DFT results

strontium diazenide (space group I4/mmm) was studied in LDA, where its calculated bandgap equals 0.00 eV. Within r2SCAN, BaTi2O5 (space group C2) (-1.2% biaxial strain in the (100) plane) is found to have a calculated bandgap of 2.45 eV. In the lab, BaTi2O5 (C2) shows an optical gap of 3.4 eV (roughly, at an unstated temperature, from the optical absorption edge, on a single crystal). pseudobrookite-type magnesium dititanate (biaxial ε∥ = +2%, (001) plane) was studied in GFN1-xTB (tight binding), where its calculated bandgap equals 1.73 eV. As measured, unstrained MgTi2O5 (pseudobrookite, Cmcm) has a band gap of 3.4 eV. Within LDA, CdIn2O6Si (space group P-6m2) is found to have a calculated bandgap of 0.00 eV. rhombohedral potassium niobate (space group R3m) was studied in revPBE, where its calculated bandgap equals 2.80 eV. Within PBEsol, Zn2SeTe (space group P3m1) is found to have a calculated bandgap of 0.59 eV. Experiment gives ZnSe0.5Te0.5 (alloy, F-43m) a band gap of 2.3 eV. Within PBEsol+U, CdS6Zn5 (space group P3m1) (at p = 0.5 GPa) is found to have a calculated bandgap of 1.64 eV. ordered Cd0.5Hg0.5Br2 (space group C2/m) (lattice fixed to that of CdHgCl4) was studied in PBE+D3(BJ), where its calculated bandgap equals 1.76 eV. Within HSE06@PBE, ordered Cd0.8Hg0.2Te (space group I-4) is found to have a calculated bandgap of 1.13 eV. In experiments on Cd0.8Hg0.2Te (alloy, F-43m), the band gap is 1.05 eV (300 K, optical transmission). ordered InTe0.25Se0.5S0.25 (space group P3m1) (P3m1 site ordering, fraction of unlike pairs = 0%) was studied in PBE+D3, where its calculated bandgap equals 0.21 eV. MgGe2TeO6 (space group Fm-3m) was studied in HSE06@PBE, where its calculated bandgap equals 3.55 eV. GeN3O2Y3 (space group Fmm2) was studied in HSE06@PBE, where its calculated bandgap equals 3.57 eV. Within GW (G₀W₀@LDA), sodium oxide (space group Fm-3m) ((110) plane strained biaxially by +2.4%, remaining dimensions unchanged) is found to have a calculated bandgap of 3.74 eV. Within HSE06, BaO6SnTiZr (space group F-43m) is found to have a calculated bandgap of 3.43 eV. A two-dimensional structure of S2Sb2SnTe2 was studied in HSE06@PBE (remark: doubtful: the k-points may have missed a band edge, or a crossing of bands), where its calculated bandgap equals 0.40 eV. Al2CO (space group P-6m2) was studied in GW (G₀W₀@PBE), where its calculated bandgap equals 3.27 eV.